DFT-PBE run on ruthenium mercury silicide (Ru₂HgSi) (space group No. 123) finished: density of states within about 0.4 eV of the Fermi energy = 0.871 states/eV per atom
PET-OMat-S+D3(BJ) (machine-learned potential) run on Bi1 Sb1 Se2 Te1 (space group No. 160) (remark: without LO-TO splitting) finished: ω_max(Γ) = 178 cm^-1 [experiment: highest zone-centre phonon 186.6 cm⁻¹ (5 K, polarised Raman scattering)]
DFT-PBEsol run on ordered HgS₀.₂Se₀.₈ (space group No. 160), (112̄0) face, 8.6-Å-thick slab finished: conduction band minimum below the vacuum level = 4.76 eV
PBE+D3 run on bct elemental tin (space group No. 139), neutral Cᵢ center, 32-atom cell, μi = μi(pure element) finished: formation enthalpy = 2.45 eV
MACE-MPA-0 (machine-learned potential) run on C1 N2 Ta2 W1 (space group No. 38), (010) face, 17.5-Å-thick slab finished: E_surf = 2.36 J/m^2
WC run on GaB3Sb4 (space group P-43m) finished: volume = 20.2 Å³/atom
DFT-PBE run on calcite-type VBO3 (space group R-3c), Hf substituting for V, 1 in 8 finished: density of states within about 0.4 eV of the Fermi energy = 0.381 states/eV per atom, near-EF spin polarization = 100 %, total spin moment per cell = 15 μ_B, largest atomic spin magnetic moment = 2.045 μ_B
DFT-PBE run on ordered Ta₀.₅Nb₀.₅C (space group No. 174), N_{C} center (next to 3 Nb and 2 Ta), N doping level: 16.7% (remark: doubtful: the cell's symmetry or starting geometry may have kept it from a lower structure) finished: density of states within about 0.4 eV of the Fermi energy = 0.502 states/eV per atom
DFT-PBEsol run on barium titanium niobium oxide (Ba₂TiNbO₆) (space group No. 123) finished: density of states within about 0.4 eV of the Fermi energy = 0.210 states/eV per atom
DFT (r2SCAN) run on Ti-Zn-Sn compound Ti₂ZnSn (space group No. 47), (110) face, 7.1-Å-thick slab finished: workfunction = 4.20 eV
DFT (r2SCAN) run on ZnSnO3 (space group C2/m), (001) surface, 17.6 Å film finished: conduction band minimum below the vacuum level = 5.99 eV
DFT-PBEsol run on ordered TiW₀.₅Mo₀.₅Si₂ (space group No. 25), Zr_{Ti} center (next to 4 Mo, 6 Si and 2 Ti), substitution level 1/8 finished: substitution energy = 0.47 eV
PET-OMat-S (machine-learned potential) run on Ge1 Si1 Sn1 (space group No. 44), (100) face, H-terminated 6.2 Å slab finished: γ (relative to bulk and molecular H₂) = 0.197 J/m^2
DFT (r2SCAN) run on TaMoCN (space group P3m1), O substituting for N (next to 6 Mo), 25% O finished: density of states within about 0.4 eV of the Fermi energy = 0.367 states/eV per atom
PBE0@PBE run on gallium aluminum arsenide (GaAl₂As₃) (space group No. 156), (112̄0) face, 4.0-Å-thick slab finished: conduction band minimum below the vacuum level = 3.05 eV
PET-OMat-S (machine-learned potential) run on Ge5 Pb1 Si4 (space group No. 8), neutral V_{Ge} center (site 4 of 5), 30-atom cell, μi = μi(pure element) finished: formation enthalpy = 2.60 eV
DFT (LDA) run on wurtzite AlN (space group P63mc), (10-10) surface, 8.1 Å film finished: conduction band minimum below the vacuum level = 3.26 eV [experiment: AlN (wurtzite, P63mc): electron affinity 1.9 eV (298 K)]
DFT (LDA) run on ordered GaTe₀.₂₅Se₀.₇₅ (space group No. 156), neutral V_{Se} center (site 3 of 3), 32-atom cell, μi = μi(pure element) (remark: doubtful: it includes the strain energy of another functional's geometry) finished: formation enthalpy = 3.18 eV
PBE+D3(BJ) run on ordered Sn₀.₅Ge₀.₅SSe (space group No. 10) finished: enthalpy of formation = -0.33 eV/atom
hybrid DFT (HSE06) run on kesterite-type Cu₂ZnGeTe₄, neutral Ge_{Zn} center, +0.8% biaxial strain in the (001) plane, 40-atom supercell (remark: doubtful) finished: calculated widest gap in the density of states around EF = 0.318 eV, calculated ε(lowest unoccupied) − ε(highest occupied) = 0.318 eV, total spin moment per cell = 0.000 μ_B
PBE+D3(BJ) run on ordered W₀.₅Mo₀.₅Te₂ (space group No. 8), nanosheet, 4 monolayers finished: cleaving energy = 0.61 J/m^2
DFT-PBEsol run on LaSc2GaO6 (space group R3) finished: stiffness matrix element C33 = 223.5 GPa, stiffness matrix element C44 = 66.57 GPa, highest zone-center phonon frequency of the computed cell = 664.5 cm^-1, VRH Poisson's ratio = 0.313, speed of sound (longitudinal, polycrystalline) = 6.830 km/s, transverse sound velocity vt of the polycrystalline aggregate = 3.565 km/s
DFT (r2SCAN) run on Sr2SnBiP2 (space group P4mm) finished: volume = 29.6 Å³/atom
DFT-PBEsol run on InGa2P2As (space group P3m1) finished: stiffness matrix element C13 = 37.53 GPa, stiffness matrix element C33 = 147.6 GPa, stiffness matrix element C44 = 36.60 GPa, VRH Poisson's ratio = 0.261, Vickers hardness HV from an empirical formula = 6.212 GPa